Computed values

Q: What does WC give for alpha-hafnium (at 4.5 GPa)?
A: The DOS within ~0.2 eV of EF is 0.785 states/eV per atom and the mean carrier speed at the Fermi energy is 3.490 10⁵ m/s.

Q: What does LDA give for ScAg2Al (space group Fm-3m)?
A: The DOS within ~0.2 eV of EF is 0.391 states/eV per atom and the mean carrier speed at the Fermi energy is 6.093 10⁵ m/s.

Q: What does LDA give for AlRu₃ (space group Fm-3m) (with the lattice vectors of Cu₃Al)?
A: The DOS within ~0.2 eV of EF is 1.022 states/eV per atom, the mean carrier speed at the Fermi energy is 2.132 10⁵ m/s and the largest local magnetic moment (spin contribution) is 0.000 μ_B.

Q: What does PW91+SOC give for ZrCu (space group P4/nmm)?
A: The DOS within ~0.2 eV of EF is 0.588 states/eV per atom and the mean carrier speed at the Fermi energy is 4.945 10⁵ m/s.

Task: estimate the LDA result for B1 lanthanum monotelluride (biaxially strained by -4.5% in the (111) plane).
Answer: DOS within ~0.2 eV of EF 0.584 states/eV per atom, mean carrier speed at the Fermi energy 6.996 10⁵ m/s, elastic strain energy 16.50 meV atom⁻¹ and average in-plane stress (tensile positive) -1.923 GPa

Task: estimate the GGA-PBE result for Mo₃Nb (space group P4/mmm).
Answer: DOS within ~0.2 eV of EF 0.510 states/eV per atom and mean carrier speed at the Fermi energy 7.091 10⁵ m/s

Task: estimate the r2SCAN+D3(BJ)-ATM+SOC result for YCdGe (space group P63/mmc).
Answer: DOS within ~0.2 eV of EF 0.451 states/eV per atom

Q: What does r²SCAN give for NbVC (space group P3m1)?
A: The DOS within ~0.2 eV of EF is 0.407 states/eV per atom, the mean carrier speed at the Fermi energy is 2.624 10⁵ m/s, the GH is 97.89 GPa, the isotropic Young's modulus in the Voigt–Reuss–Hill (VRH) scheme is 257.3 GPa, the elastic tensor component C11 is 428.1 GPa and the elastic tensor component C12 is 147.3 GPa.

Task: estimate the LDA result for AuScGe (space group P6₃mc) (+1% equibiaxial strain in (0001), other strain components zero) (remark: doubtful).
Answer: DOS within ~0.2 eV of EF 0.187 states/eV per atom

Task: estimate the LDA result for Cu₂Al (space group Immm) (with the lattice vectors of NiCu₂).
Answer: DOS within ~0.2 eV of EF 0.228 states/eV per atom and mean carrier speed at the Fermi energy 11.62 10⁵ m/s

When HfSi2 (Cmcm) is measured, the plasma energy is 1.5 eV (Drude parameters from optical data collated by Nava et al.).
Task: estimate the GGA-PBEsol result for hafnium disilicide (HfSi₂) (space group Fddd).
Answer: DOS within ~0.2 eV of EF 0.299 states/eV per atom, direction-averaged Drude plasma frequency 5.744 eV and direction-averaged ρλ 12.40 10⁻¹⁶ Ω m²

Task: estimate the r²SCAN result for hcp La (space group P63/mmc).
Answer: DOS within ~0.2 eV of EF 1.896 states/eV per atom, mean carrier speed at the Fermi energy 3.570 10⁵ m/s, direction-averaged Drude plasma frequency 4.912 eV, intraband plasma frequency ωp (E ∥ ab) 4.584 eV, Drude ħω_p (c-axis component) 5.509 eV and direction-averaged ρλ 9.455 10⁻¹⁶ Ω m²